{"formula": "Sc2GaAl2N5", "sg": "R3m", "case": "on the lattice of In2GaAl2N5", "xc": "DFT-PBEsol", "remark": "doubtful", "electron effective mass [m_0]": 0.26}
{"formula": "K₂TaNbO₆", "sg": "P4/mmm", "xc": "DFT-PBEsol", "remark": "doubtful", "electron effective mass [m_0]": 0.39}
{"formula": "SnO", "case": "sheet", "xc": "DFT (r2SCAN)", "CBM depth below vacuum [eV]": 2.37}
{"formula": "Ga₄Se₃S", "sg": "P3m1", "xc": "PET-MAD-S 1.6+D3(BJ) (machine-learned potential)", "mean atomic volume [Å³/atom]": 23.6}
{"formula": "2H-SiC", "sg": "P63mc", "case": "-0.5% uniaxial strain along [0001]", "xc": "MACE-MPA-0+D3(BJ) (machine-learned potential)", "mean atomic volume [Å³/atom]": 10.4, "lab value": "unstrained SiC (P63mc): volume = 10.34 Å³/atom (diffraction)"}
{"formula": "Hf₃BC₂", "sg": "I4/mmm", "xc": "DFT-PBE", "K0 [GPa]": 213}
{"formula": "In6P5As", "sg": "C222", "case": "-1.6% biaxial strain in the (001) plane", "xc": "GFN1-xTB (tight binding)", "remark": "without LO-TO splitting", "maximum zone-center phonon frequency (no LO-TO splitting) [1/cm]": 351}
{"formula": "BaSrZrTiO6", "sg": "P42/m", "xc": "DFT-PBEsol", "electron effective mass [m_0]": 0.59}
{"formula": "BaSr₂Ti₂SnO₉", "sg": "P3m1", "case": "under biaxial strain of +1% in the (112̄0) plane", "xc": "PET-OMat-S (machine-learned potential)", "E_strain [meV atom⁻¹]": 2.090, "direction-averaged in-plane stress σip (positive for tension) [GPa]": 2.441}
{"formula": "CsCu₂I₃", "sg": "Cmcm", "xc": "DFT-PBEsol", "mean atomic volume [Å³/atom]": 33.4, "lab value": "volume = 35.30 Å³/atom (diffraction)"}
{"formula": "BaCaZr₂O₆", "sg": "I4̄2m", "case": "with the lattice vectors of BaCaTi₂O₆", "xc": "r2SCANh", "calculated energy gap [eV]": 5.62}
{"formula": "SnSi3", "sg": "Fmm2", "case": "-1.5% biaxial strain in the (010) plane", "xc": "DFT-PBEsol", "maximum first-shell bond length around tin [angstrom]": 2.607, "strain along the (010) plane normal [%]": 1.345}
{"formula": "Cd₄S₂TeSe", "sg": "P1", "xc": "SevenNet-0 (machine-learned potential)", "K0 [GPa]": 42}
{"formula": "Mn₂Fe₂PtNi₅", "sg": "P4mm", "case": "-0.5% axial strain in the [001] direction", "xc": "RPBE", "calculated energy gap [eV]": 0.00}
{"formula": "Ti₃MoSi₄", "sg": "Pm", "xc": "PET-OMAD-S (machine-learned potential)", "formation energy [eV/atom]": -0.74}
{"formula": "MoWO₆", "sg": "P4mm", "xc": "LAK", "mean atomic volume [Å³/atom]": 14.3}
{"formula": "La₂TiMnO₇", "sg": "Cmc2₁", "xc": "PBE+U", "formation energy [eV/atom]": -3.29}
{"formula": "AgCu₅Al₂", "sg": "R3̄m", "xc": "DFT-PBE", "mean atomic volume [Å³/atom]": 13.4}
{"formula": "FeTaTe₄", "sg": "P6̄m2", "xc": "DFT (LDA)", "D(E) averaged from about 0.2 eV below to about 0.2 eV above EF [states/eV per atom]": 0.807, "spin polarization around the Fermi energy [%]": -16.26, "highest spin moment of any atom [μB]": 1.649}
{"formula": "GaAlN₂", "sg": "P3m1", "case": "under biaxial strain of +1% in the (0001) plane", "xc": "DFT-PBEsol", "remark": "without LO-TO splitting", "maximum zone-center phonon frequency (no LO-TO splitting) [1/cm]": 692}
{"formula": "Fe₂CoNi", "sg": "Pmm2", "xc": "EAM (force field)", "remark": "doubtful: it relaxed to a cell whose proportions differ from the given one's by over 8%", "mean atomic volume [Å³/atom]": 11.5}
{"formula": "CaTa₂O₆ (calcium metatantalate)", "sg": "P4₂/mnm", "xc": "PET-OMat-S (machine-learned potential)", "C44 [GPa]": 54.22, "ν_VRH": 0.306, "longitudinal wave velocity of the polycrystalline aggregate [km/s]": 6.225, "polycrystalline shear wave velocity [km/s]": 3.294, "Debye temperature from elastic wave velocities [K]": 467.4}
{"formula": "Rb₂Pd₃Se₄", "sg": "Fddd", "case": "+0.5% axial strain in the [010] direction", "xc": "PET-OMat-S+D3(BJ) (machine-learned potential)", "mean atomic volume [Å³/atom]": 26.2}
{"formula": "Al₂PAs", "sg": "R3m", "case": "at p = 4 GPa", "xc": "GFN1-xTB (tight binding)", "mean atomic volume [Å³/atom]": 20.4}